Q: What does DFT-r2SCAN give for LaY₂RhPd₂Si₃ in Amm2, no. 38?
A: The ρ_calc is 6.908 g/cm³, the mean nearest-neighbor separation is 2.691 Å, the a-axis lattice constant is 3.924 Å, the cell parameter along the b axis is 12.29 Å, the unit-cell edge length c is 7.144 Å and the ⟨dNN⟩ (Si site, 12-fold coordination) is 2.977 Å.

Task: estimate the PET-OMat-S+D3(BJ) (machine-learned potential) result for C₁₅H₁₀O₂ in P1̄, no. 2.
Answer: frequency of the lowest Γ-point optical mode (negative values denote imaginary frequencies) 41.65 1/cm

Task: estimate the DFT-HSE06 result for Y2SeO6 in I-42m (on the lattice of Y2SO6).
Answer: electron effective mass 0.63 mₑ

Q: What does vdW-DF-C09 give for cubic strontium titanium oxide (+4.5% shear strain between [001] and [110])?
A: The calculated direct gap Eg,dir is 2.003 eV.
Experiment gives unstrained SrTiO3 (cubic perovskite, Pm-3m) a smallest direct gap of 3.77 eV (single crystal, 300 K, spectroscopic ellipsometry).

Q: What does DFT-PBEsol give for Ba3PbW2O6F8 in P1 (remark: doubtful)?
A: The directionally averaged hole effective mass (harmonic mean) is 4.086 mₑ.

Q: What does DFT-PBEsol give for Fe₉Al₂In in P3̄m1, no. 164?
A: The c13 is 92.99 GPa, the c33 is 356.4 GPa, the c44 is 52.41 GPa, the maximum site-projected spin moment is 2.380 μ_B, the Poisson's ratio (Voigt–Reuss–Hill average) is 0.354 and the aggregate compressional wave velocity VP is 5.839 km s⁻¹.

Task: estimate the DFT-PBEsol result for SrNiCu₄ in P6̄m2, no. 187.
Answer: mean density of states in a window of roughly ±0.2 eV centred on EF 0.328 states/eV per atom

Task: estimate the DFT-r2SCAN result for Ba4TiRu3O12 in R-3m (at 2.5 GPa).
Answer: magnetization M 0.2 μB per atom